DFT results

When Na$_{2}$CaHfO$_{4}$ (space group C2/m) is calculated with PBEsol ΔSCF, scaled to measurement, the first 4f-to-5d absorption energy E$_{abs}$ of Ce(III) is 2.56 eV and the photon energy of Ce(III) 5d-4f luminescence is 2.30 eV.